Simulation summary

compound; symmetry; case; method; remark; result; measured
Pb3Cd3STe5; Pmmm, No. 47; -; PBE; -; atomic volume 30.9 Å³/atom; -
GaAlAs2; P3m1; -; LDA; -; atomic volume 22.3 Å³/atom; -
CuGaSSe; Cc, No. 9; biaxially strained by -1.2% in the (100) plane; PET-MAD-S 1.6 (machine-learned potential); -; atomic volume 19.9 Å³/atom; -
Cd4HgSSe4; R3m, No. 160; pressure: 2 GPa; PBEsol; -; relative volume change -3.400 %; -
Sc4GaN5; I4/mmm, No. 139; -; PBEsol; -; "density 4.866 g cm⁻³; average nearest-neighbour interatomic distance 2.178 Å; a-axis length 3.142 Å; unit cell dimension c 22.09 Å; mean Ga-site bond distance (CN = 6) 2.199 Å"; -
BVO4; I-4, No. 82; -0.8% strain applied along the [110] axis; r2SCAN; -; direction-averaged hole mass m_h (harmonic mean) 2.236 m_0; -
ZrTiSi2; P21/m; -; PET-OMat-S (machine-learned potential); -; E_form -0.82 eV per atom; -
BiSbSe3; -; nanosheet, +4% in-plane biaxial strain; HSE06; -; computed energy gap 0.81 eV; -
InGa3Se4; P3m1, No. 156; cell parameters taken from InGa3S4; PBE+D3(BJ); -; computed energy gap 0.90 eV; -
HfWN2; P-6m2, No. 187; -; PBE; -; "density 14.58 g cm⁻³; average nearest-neighbour interatomic distance 2.211 Å; a-axis length 2.947 Å; unit cell dimension c 5.908 Å; mean Hf-site bond distance (CN = 6) 2.346 Å"; -
C15 ZrZn2; Fd-3m, No. 227; -1% strain applied along the [001] axis; PBEsol; -; computed energy gap 0.00 eV; unstrained ZrZn2 (Fd-3m): band gap 0 eV (a metal, no gap)
wurtzite GaP; P63mc, No. 186; biaxially strained by +2% in the (0001) plane; PBE; doubtful; "relative permittivity ε_r (electronic contribution, averaged over directions) 10.63; directionally averaged long-wavelength refractive index 3.260"; "unstrained GaP (F-43m): refractive index 3.31 (typical value); unstrained GaP (zincblende, F-43m): electronic permittivity 8.9"
WTiAl10; P312, No. 149; -; PBEsol; -; atomic volume 15.6 Å³/atom; -
Ag2CuSn; Fm-3m, No. 225; -; MACE-MPA-0 (machine-learned potential); -; lowest zone-center optical phonon frequency (negative if imaginary) 78.47 cm^-1; -
LaScGe; I4/mmm; -; PBE; -; N(E) within ~0.2 eV of E_F 1.279 states/eV per atom; -
Ba2ScTaO6; P4/mmm, No. 123; biaxially strained by -1.2% in the (001) plane; PBE; -; "a-axis length 4.081 Å; unit cell dimension c 8.461 Å; density 7.029 g cm⁻³; average nearest-neighbour interatomic distance 2.174 Å; minimum first-shell distance around Sc 2.041 Å; distance from scandium to the furthest atom in its first coordination sphere 2.258 Å"; -